First-principles data

formula; space group; case; theory; remark; average volume per atom [Å³/atom]; lab value
CsCl-type CoFe; -; +2.4% biaxial strain in the (110) plane; hybrid DFT (HSE06); -; 12.2; unstrained CoFe (Pm-3m): volume 11.66 Å³/atom (diffraction)
tetragonal Pt4Au; I4/m; -; hybrid DFT (HSE06); doubtful: it relaxed to a cell whose proportions differ from the given one's by over 8%; 15.6; -
rhombohedral Cd3HgSeTe3; R3m; -; PET-OMAD-S (machine-learned potential); -; 32.8; -
tetragonal BaCaCu; I4mm; -; PET-OMAD-S (machine-learned potential); -; 31.9; -
tetragonal MgAuZn2Se4; I-42m; -; HISS; -; 24.1; -
tetragonal Fe6Pt4NiPd; I4/mmm; -; hybrid DFT (HSE06); -; 13.8; -
HfZrPt2Se4Te4; Cm; -; rVV10; -; 26.6; -
triclinic Zr3CuAu2Ga3Sn3; P-1; -1% biaxial strain in the (010) plane; hybrid DFT (HSE06); -; 18.6; -
orthorhombic In2Al2P3As; Fmm2; -; rev-vdW-DF2; -; 24.1; -
tetragonal BeCdSi2As4; I-4; -; DFT (r2SCAN); -; 21.4; -
CaCu4P2; R-3m; -; MACE-MPA-0 (machine-learned potential); -; 14.9; -
tetragonal CuAuIn2Te4; I-4; -; DFT (r2SCAN); -; 31.8; -